Simulation summary

Mo2PSe2 (R-3m)
functional: vdW-DF-cx
remark: doubtful: it includes the strain energy of another functional's geometry
formation energy: -0.3 eV/atom

Sb$_2$SeTe$_2$, atomically thin sheet
functional: PBE
lowest optical phonon at the zone centre (negative if imaginary): 46.06 cm⁻¹

Hf4VCN4 (R3m)
functional: PBEsol
net magnetic moment: 0.0 μB/atom

wurtzite indium(III) phosphide (P6$_3$mc)
functional: PBE
elastic constant C33: 118.6 GPa
elastic constant C44: 25.58 GPa

La$_3$CoAl$_2$O$_9$ (P4/mmm)
functional: MACE-MPA-0 (machine-learned potential)
lowest optical phonon at the zone centre (negative if imaginary): 55.62 cm⁻¹

hexagonal zinc telluride (P6$_3$mc)
functional: GW (G0W0 from PBE)
computed band gap: 2.0 eV
measured: ZnTe (P63mc): band gap = 2.3 eV (nanostructure, micro-photoluminescence of single nanowires at room temperature)

Mn (Im-3m)
functional: r²SCAN
remark: not the ground state
net magnetic moment: 1.1 μB/atom

Hf$_3$Nb$_5$C$_2$N$_6$ (Amm2), biaxially strained by -1% in the (001) plane
functional: r²SCAN
lattice constant a: 4.380 Å
lattice constant b: 6.353 Å
lattice constant c: 12.77 Å
density: 10.36 g/cm³
mean distance to the nearest neighbour: 2.191 Å
shortest distance from N to its first shell of neighbours: 2.190 Å

MgO (magnesia) (F$\bar{4}$3m)
functional: PBE
volume: 13 Å³/atom
measured: MgO (Fm-3m): volume = 9.33 Å³/atom (diffraction)

Ta$_4$Ni$_4$Si$_7$ (I4/mmm)
functional: PBE
lattice constant a: 12.62 Å
lattice constant c: 4.986 Å

Sr$_2$ZrTiO$_6$ (Amm2)
functional: vdW-DF
remark: doubtful: it includes the strain energy of another functional's geometry
formation energy: -3.5 eV/atom

HfZrSi$_2$O$_8$ (I$\bar{4}$m2), +4.5% biaxial strain in (001), no Poisson relaxation
functional: PBEsol
mean in-plane stress, positive in tension: 15.75 GPa